Simulation summary

Compound	Space group	System	Functional	Remark	Result	measured
CdCuVO₄	Cm	-	PET-OMat-S (machine-learned potential)	-	atomic volume 12.2 Å^3/atom	CdCuVO4 (Cmcm): volume 12.72 Å³/atom (diffraction)
K2NiF4-type Rb₂ZnF₄	I4/mmm	-	AK13	-	relative permittivity εr (electronic contribution, averaged over directions) 2.043; n_avg (long-wavelength limit, mean over directions) 1.429; birefringence (ne − no) -0.007	-
Li₃PTeSe₃	Cm	-	LAK	-	calculated direct band gap 2.247 eV	-
TiCu₂	Cmcm	-	r2SCAN	-	lattice constant a 7.917 angstrom; b-axis lattice constant 4.524 angstrom; unit-cell edge length c 4.376 angstrom; mass density 7.415 g/cm3; average nearest-neighbor distance ⟨dNN⟩ 2.561 angstrom	-
Sc₃Zr	P4/mmm	-	LDA	-	enthalpy of formation 0.02 eV atom⁻¹	-
Pt₂CoAl₃	P4/mmm	+1.5% uniaxial strain along [110]	r2SCAN	-	lattice constant a 2.856 angstrom; unit-cell edge length c 9.857 angstrom; mass density 10.95 g/cm3; average nearest-neighbor distance ⟨dNN⟩ 2.562 angstrom; smallest first-neighbour distance of cobalt 2.458 angstrom; longest Co–X distance (X = first-shell neighbor) 2.479 angstrom	-
tetragonal PtS	-	-	GFN1-xTB (tight binding)	doubtful: it relaxed to a cell whose proportions differ from the given one's by over 8%	atomic volume 18.6 Å^3/atom	volume 18.36 Å³/atom (diffraction)
BaLaCoS₄	I4mm	-	PBEsol	-	bulk elastic modulus 66 GPa	-
ZrNi₆P₄	P6̄m2	-	SevenNet-l3i5 (machine-learned potential)	-	enthalpy of formation -0.72 eV atom⁻¹	-
Nb2CoPd3	C2	-	PBEsol	-	enthalpy of formation -0.30 eV atom⁻¹	-
Ca₂AuP	Fm3̄m	-	PBEsol	-	calculated direct band gap 0.395 eV	-
BaLaNO	R3m	+0.5% biaxial strain in the (10-10) plane	HSE06	-	calculated Eg 1.92 eV	-
Ni3CuAl4	P4/mmm	-	LAK	doubtful: it includes the strain energy of another functional's geometry	enthalpy of formation -0.52 eV atom⁻¹	-
Co₂Si	P6₃/mmc	-	r2SCAN	-	atomic volume 10.3 Å^3/atom	Co2Si (Pnma): volume 10.89 Å³/atom (diffraction)
RuTaO₄	I4₁md	-	HSE06	-	isotropic shear modulus μ (Hill approximation) 102.0 GPa; modulus of elasticity (Hill average) 270.4 GPa; single-crystal elastic constant C11 574.6 GPa; single-crystal elastic constant C12 34.12 GPa; single-crystal elastic constant C13 197.2 GPa; single-crystal elastic constant C33 328.4 GPa	-
ordered MgSe₀.₇₅Te₀.₂₅	Cm	-	PET-MAD-S 1.6 (machine-learned potential)	-	lowest optical phonon frequency at Γ (imaginary shown as negative) 44.65 cm-1	-
beta-Cu₂HgI₄	I4̄2m	-3% uniaxial strain along [001]	TM	-	atomic volume 31.3 Å^3/atom	unstrained Cu2HgI4 (I-42m): volume 32.45 Å³/atom (diffraction)
MoPt₂	Immm	-	PBEsol	-	density of states N(E) averaged over approximately EF ± 0.2 eV 0.612 states/eV per atom; average Fermi velocity 5.329 10⁵ m/s	-
Co₃IrGeSi₃	R3	-	N12	-	enthalpy of formation -0.75 eV atom⁻¹	-
InAl₂NAs₂	Imm2	-2.25% biaxial strain in the (100) plane	HSE06	-	lattice constant a 3.933 angstrom; b-axis lattice constant 11.10 angstrom; unit-cell edge length c 5.241 angstrom; mass density 4.830 g/cm3; average nearest-neighbor distance ⟨dNN⟩ 2.110 angstrom; smallest first-neighbour distance of nitrogen 1.849 angstrom	-
NiAuAl₂	P3m1	-	optB88-vdW	-	atomic volume 15.3 Å^3/atom	-
CaMg2Sb2	P-3m1	+2% biaxial strain in the (0001) plane	HSE06@PBE	-	calculated Eg 1.10 eV	-
NaAg₂InCl₆	R3	-	PBEsol	-	calculated direct band gap 1.636 eV	-
Ce₂Ru₂Zn	Immm	on the lattice of La2Ru2Zn	MACE-MPA-0 (machine-learned potential)	without LO-TO splitting	ω_max(Γ) 219 cm-1	-